tetradymite (Bi2Te2S) in R-3m, +4.5% shear strain between [1-100] and [0001]
functional: rev-vdW-DF2
theoretical minimum direct energy gap: 0.153 eV
measured: unstrained Bi2Te2S (R-3m): band gap = 0.22 eV (polycrystal, from the Seebeck coefficient against temperature)

MnCu2Zn in P4/mmm, -1.5% biaxial strain in the (001) plane
functional: PBEsol+DMFT
largest screened d-shell local moment in the paramagnetic phase: 3.203 μB
instantaneous d-shell moment (maximum over sites): 3.417 μB

KAg3CdC6N6 in P312
functional: GW (G₀W₀@HSE06)
theoretical energy band gap: 5.38 eV

Ni5BiIn9 in P31m
functional: r2SCAN
volumetric mass density: 8.540 g cm⁻³
average nearest-neighbor distance: 2.649 Å
a: 7.705 Å
c-axis length: 5.808 Å
average of the 11 shortest interatomic distances from the Bi site: 3.266 Å

In5P2As2Sb in C2
functional: PBEsol
remark: without LO-TO splitting
top zone-centre optical mode: 311 cm⁻¹

Fe5B2Si in I4/mcm
functional: PET-OMat-S (machine-learned potential)
volume: 9.7 Å³/atom

UPdPt4 in F-43m
functional: r2SCAN
volume: 17.2 Å³/atom

RbReO3Cl in P21/m
functional: HSE06
remark: doubtful: the result may have an error that comes from the set-up or the analysis
maximum local spin moment: 0.365 μB

Ba6MgAg in I4/mmm
functional: PBEsol
volume: 46.9 Å³/atom

InAlO3 in R3c, -1% biaxial strain in the (0001) plane
functional: r2SCAN
out-of-plane strain normal to (0001): 0.709 %

KLaNb2O6 in C2/m
functional: r2SCAN
volume: 18.0 Å³/atom

C4H7N3S2 in P21/c
functional: rVV10
remark: doubtful: the cells may differ in a second way, such as a distortion that only some of them made, so their differences needn't come from the stated change
volume: 10.7 Å³/atom

CoTi3Cu4 in P4mm, on the lattice of CoNi3Cu4
functional: r2SCAN
remark: doubtful: two programs disagree under PBEsol
extinction coefficient at 589 nm: 3.930
extinction coefficient at 193 nm: 2.377

Co4Sn in R-3m
functional: r2SCAN
lowest optical phonon frequency at Γ (imaginary shown as negative): 69.07 cm⁻¹

V2Ru4ZnSi in P4/nmm, +1.5% biaxial strain in the (100) plane
functional: PBEsol
volume: 13.0 Å³/atom

BaFeSeO6 in P312, on the lattice of BaFeTeO6
functional: PBEsol
elastic tensor component C44: 30.36 GPa
maximum local spin moment: 1.736 μB
polycrystalline Poisson's ratio ν (Hill average): 0.262
speed of sound (longitudinal, polycrystalline): 5.331 km s⁻¹
transverse sound velocity v_t of the polycrystalline aggregate: 3.028 km s⁻¹
elastic Debye temperature θ_D: 412.6 K

Sb2AuTe4 in P3m1
functional: HSE06
remark: doubtful: it includes the strain energy of another functional's geometry
formation energy: 0.09 eV/atom

Sc3S4 in Cmmm
functional: LDA
formation energy: -2.34 eV/atom

Mg6Si2NF in Fm-3m, +0.8% biaxial strain in the (111) plane
functional: PET-MAD-S 1.6 (machine-learned potential)
volume: 15.4 Å³/atom

HfPdFeGa in I-4m2
functional: HSE06
remark: doubtful: it includes the strain energy of another functional's geometry
formation energy: -0.45 eV/atom

Al2Si2O7 in P21/c
functional: MACE-MPA-0 (machine-learned potential)
lowest optical phonon frequency at Γ (imaginary shown as negative): 137.1 cm⁻¹

CuAlTe2 in P42/m
functional: PBEsol
volume: 29.8 Å³/atom

Cs2LaYO4 in P2/m
functional: LDA
threshold energy for strong absorption (10 per micrometer): 4.479 eV
reflectivity at 589 nm: 13.73 %
refractive index n (λ = 589 nm): 2.178
extinction coefficient at 589 nm: 0.000
refractive index n (λ = 193 nm): 2.334
extinction coefficient at 193 nm: 0.922

ordered Sc2SnTe0.25Se0.75 in R-3m
functional: r2SCAN
formation energy: -1.18 eV/atom